monoclinic CdZn$_2$Mg$_3$Cl$_6$ (space group C2/m, No. 12) by rVV10 (remark: doubtful: it includes the strain energy of another functional's geometry) → formation energy per atom -1.4 eV/atom
TiRu3 (space group Pm-3m) by RPA@PBEsol (remark: doubtful: it includes the strain energy of another functional's geometry) → formation energy per atom -0.2 eV/atom
tetragonal AgAu$_5$ (space group P4/mmm, No. 123) by SCAN (remark: doubtful: it includes the strain energy of another functional's geometry) → formation energy per atom 0.0 eV/atom
GeSiC2 (space group R3m) by LDA → formation energy per atom 0.1 eV/atom
tetragonal V$_2$YLaO$_8$ (space group I$\bar{4}$, No. 82) by LDA → formation energy per atom -3.3 eV/atom
monoclinic SnTiS$_3$Se (space group C2/m, No. 12) by PBEsol → formation energy per atom -0.8 eV/atom
cubic Al$_2$SrO$_4$ (space group Fd$\bar{3}$m, No. 227) by BLYP (remark: doubtful: it includes the strain energy of another functional's geometry) → formation energy per atom -3.0 eV/atom [experimental value: Al2SrO4 (P21): formation enthalpy -2325 kJ/mol (298 K, Barin's thermochemical tables)]
Ba2TeI2 (space group R-3m) by RPA@r2SCAN → formation energy per atom -2.1 eV/atom